Calculated properties

Within BEEF-vdW, hedenbergite (CaFeSi2O6) is found to have an aggregate shear modulus of 46.9 GPa, a polycrystalline Young's modulus E of 121 GPa, an effective isotropic Poisson ratio of 0.292, an elastic modulus C11 of 195 GPa, an elastic modulus C12 of 77.2 GPa and an elastic modulus C13 of 59.0 GPa. When CaFeSi2O6 (C2/c) is measured, the shear modulus is 61 GPa (hedenbergite, single crystal, 298 K, isotropic aggregate value).
Within HSEsol, rock-salt YbSe in Fm-3m is found to have a formation energy per atom of -2.21 eV per atom. As measured, YbSe (Fm-3m) has a formation enthalpy of -443.9 kJ/mol (298 K).
Within G0W0 from PBE, SbTeI in C2/m, no. 12 (on the r2SCAN+rVV10 structure) is found to have a calculated smallest direct gap of 1.69 eV.
tetragonal BaMoO4 was studied in HSE06+D3, where its elastic modulus C33 equals 89.0 GPa, its elastic modulus C44 equals 30.6 GPa and its elastic modulus C66 equals 37.0 GPa.
half-Heusler TiNiSb was studied in PBEsol, where its formation energy per atom equals -0.53 eV per atom.
Within rVV10, β-UO3 is found to have a formation energy per atom of -3.18 eV per atom. When it is measured, the formation enthalpy is -1220 kJ/mol (β).
FeB-type ThSi was studied in vdW-DF-cx, where its lattice parameter a equals 7.924 angstrom, its length of lattice vector b equals 4.098 angstrom and its unit-cell parameter c equals 5.858 angstrom. When it is measured, a = 7.88, b = 4.15, c = 5.89 Å (diffraction, on the paper's own axes).
Within r2SCAN with independent particles and r2SCAN's gap, at long wavelengths, cristobalite-type BPO4 in I-4, no. 82 (on the r2SCAN structure) is found to have a refractive index n of 1.61 and a birefringence magnitude of 0.0134. When BPO4 (I-4) is measured, the refractive index is 1.597 (high-cristobalite type, at 589 nm, mean index) and the size of the birefringence is 0.0052 (at 1014 nm).